Computed values

BaIn2Ga2 in I4/mmm by DFT-r2SCAN (remark: without LO-TO splitting) → maximum zone-center phonon frequency (no LO-TO splitting) 208 1/cm
ordered Cd0.6Zn0.4Se0.4Te0.6 in R3m, (0001) biaxial strain, ε = +0.75% by DFT-HSE06 (remark: without LO-TO splitting) → maximum zone-center phonon frequency (no LO-TO splitting) 216 1/cm
Sc2YLi3S3Te3 in P31m by DFT-HSE06 (remark: without LO-TO splitting) → maximum zone-center phonon frequency (no LO-TO splitting) 384 1/cm
half-Heusler BiRhHf, constrained to the HfRhSb lattice by DFT (LDA) (remark: without LO-TO splitting) → maximum zone-center phonon frequency (no LO-TO splitting) 215 1/cm
Pt2Te in P63/mmc, +1.5% strain applied along the [1-100] axis by CHGNet 0.3.0 (machine-learned potential) (remark: without LO-TO splitting) → maximum zone-center phonon frequency (no LO-TO splitting) 163 1/cm
Tl2LaAcSe2S2 in P2/m, shear strain of +0.75% between the [010] and [100] directions by DFT-PBEsol (remark: without LO-TO splitting) → maximum zone-center phonon frequency (no LO-TO splitting) 223 1/cm
AlZnCu4 in C2/m, (100) biaxial strain, ε = -1.5% by DFT-PBEsol (remark: without LO-TO splitting) → maximum zone-center phonon frequency (no LO-TO splitting) 338 1/cm
rock-salt InN, +3% strain along the [110] axis, no transverse cell relaxation by GFN1-xTB (tight binding) (remark: without LO-TO splitting) → maximum zone-center phonon frequency (no LO-TO splitting) 265 1/cm; vs experiment: InN (F-43m): highest zone-centre phonon 457 cm⁻¹ (film, Raman scattering)
chalcopyrite NaPN2 by PET-OMAD-S (machine-learned potential) (remark: without LO-TO splitting) → maximum zone-center phonon frequency (no LO-TO splitting) 1080 1/cm
Sr2Sc3InO8 in Cm by DFT-PBEsol (remark: without LO-TO splitting) → maximum zone-center phonon frequency (no LO-TO splitting) 649 1/cm
Cd4HgTe5 in I-4m2 by DFT-r2SCAN (remark: without LO-TO splitting) → maximum zone-center phonon frequency (no LO-TO splitting) 157 1/cm
ordered Cd0.5Hg0.5S in P-4m2, pressure: 2 GPa by DFT-HSE06 (remark: without LO-TO splitting) → maximum zone-center phonon frequency (no LO-TO splitting) 295 1/cm